Calculated properties

PET-OMat-S (machine-learned potential) gives Ce3GeN (space group Pm-3m) an E_f of -0.94 eV per atom.
TM gives Ba4Sn (space group I4/m) a density of states within about 0.2 eV of the Fermi energy of 1.017 states/eV per atom.
WC predicts that BiZrSc (space group P4/nmm, tetragonal) has a density of states within about 0.2 eV of the Fermi energy of 0.934 states/eV per atom.
WC gives ScSe4 (space group P4/mcc) a mean atomic volume of 22.9 Å³/atom.
r2SCAN gives GaCuBeSe3 (space group Cc, monoclinic) ((001) biaxial strain, ε = +0.5%) a calculated minimum direct band gap of 1.273 eV.
r2SCAN50 predicts that Fr8HfZrTe8 (space group Amm2) has a calculated minimum direct band gap of 5.082 eV.
PBEsol gives Co2Ni2AgAl5 (space group P2/m) (at 6 GPa) a calculated energy band gap of 0.00 eV.
rMS-RPBEl gives ZrCoO3 (space group R-3, rhombohedral) (remark: doubtful) a hole effective mass (harmonic mean over directions) of 5.225 m0.
PBEsol+SOC gives Sn2Au3Ni6Pd (space group P-3m1, trigonal) a density of states within about 0.4 eV of the Fermi energy of 0.756 states/eV per atom.
r2SCAN predicts that AlGa2NSb2 (space group P3m1, trigonal) has a calculated density of 5.128 g/cm3, a nearest-neighbor distance averaged over all atoms of 2.307 Å, a unit-cell edge length a of 3.992 Å, a c-axis length of 19.90 Å and an average of the 4 shortest interatomic distances from the Sb site of 2.598 Å.
LAK predicts that Sn4MgTe5 (space group I4/m, tetragonal) has a mean atomic volume of 34.4 Å³/atom.
HSE06 gives Be2PbMg2Te5 (space group R3m, rhombohedral) a calculated energy band gap of 1.17 eV.
LAK gives TaMoAsSb (space group Imm2) (remark: doubtful: it includes the strain energy of another functional's geometry) an E_f of 0.02 eV per atom.
HSE06 gives Hg2Ag3CuSi2S8 (space group P1, triclinic) (at a pressure of 1.5 GPa) a unit-cell edge length a of 6.500 Å, a lattice parameter b of 6.842 Å, a c-axis length of 7.648 Å, a calculated density of 5.376 g/cm3, a nearest-neighbor distance averaged over all atoms of 2.258 Å and a shortest Si–neighbor distance in the first coordination shell of 2.106 Å.
revTPSS gives Mo2TiSi2C5 (space group P3m1, trigonal) a density of states within about 0.2 eV of the Fermi energy of 0.433 states/eV per atom.
r2SCAN predicts that Ag2HgPbSe4 (space group Pmn21) has a calculated density of 6.725 g/cm3, a nearest-neighbor distance averaged over all atoms of 2.635 Å, a unit-cell edge length a of 8.634 Å, a lattice parameter b of 7.524 Å, a c-axis length of 7.141 Å and an average of the 4 shortest interatomic distances from the Pb site of 2.683 Å.
SCAN+rVV10 predicts that CoPd2Hf (space group P4/mmm, tetragonal) has a total magnetic moment per atom of 0.21 μ_B/atom.
PBEsol gives Co2PbBaO6 (space group P-6m2, hexagonal) (ferromagnetic order) an E_f of -1.50 eV per atom.
HSE06 gives Ti (space group Pm-3n) a calculated energy band gap of 0.00 eV. In the lab, Ti (P63/mmc) shows a band gap of 0 eV (a metal, no gap).
BLYP gives ordered Ba0.5Sr0.5Co2O4 (space group P-3, trigonal) (+3% uniaxial deformation along [0001]) a maximum local spin moment of 2.131 μ_B.
SevenNet-0 (machine-learned potential) predicts that CrV2WN4 (space group P3m1) (P3m1 order with 14% unlike pairs) has a highest zone-center phonon frequency of the computed cell of 676.8 cm⁻¹ and an energy difference ΔE with respect to the P-6m2 arrangement having 18% dissimilar-atom pairs of -31.58 meV per atom.
mTASK gives chalcopyrite silver indium telluride a calculated energy band gap of 1.01 eV. Experimentally, it has a band gap of 0.96 eV (chalcopyrite).
r2SCAN-L predicts that Sc4H11F (space group Cm, monoclinic) has a density of states within about 0.4 eV of the Fermi energy of 0.043 states/eV per atom.
r2SCAN gives VCoGe2 (space group P4/nmm) (-0.5% biaxial strain in the (001) plane) an out-of-plane strain normal to (001) of 0.391 %.